Computed values

cubic Cu3Al4 (space group Ia-3d) by r²SCAN -> atomic volume 14 Å³/atom
monoclinic Na2MgSiO4 (space group Pc) by r2SCAN+rVV10 -> atomic volume 12 Å³/atom; vs measured: volume 12.65 Å³/atom (diffraction)
spinel MnRh2O4 by r2SCAN+U -> atomic volume 11 Å³/atom
rhombohedral silver niobium oxide (space group R3c) by HSE -> atomic volume 12 Å³/atom; vs measured: AgNbO3 (Pbcm): volume 12.15 Å³/atom (292 K, diffraction)
rhombohedral NbW4 (space group R-3m) by r²SCAN -> atomic volume 16 Å³/atom
tetragonal Pb3GeTe4 (space group P4/mmm) by r2SCAN+rVV10 -> atomic volume 33 Å³/atom
β-zirconium monosilicide (space group Cmcm) by r²SCAN -> atomic volume 18 Å³/atom; vs measured: volume 17.49 Å³/atom (diffraction)
trigonal Bi2In2Se5 (space group P3m1) by r2SCAN+rVV10 -> atomic volume 29 Å³/atom
Ga2Hf5N3 (space group R-3m) by GGA-PBEsol -> atomic volume 14 Å³/atom
trigonal LiGeSbTe3 (space group P3m1) by r2SCAN+rVV10 -> atomic volume 28 Å³/atom
orthorhombic Pd4GaGe (space group Pnma) by r²SCAN -> atomic volume 15 Å³/atom
Heusler Ni2TiGa (space group Fm-3m) by r²SCAN -> atomic volume 12 Å³/atom; vs measured: volume 12.71 Å³/atom (diffraction)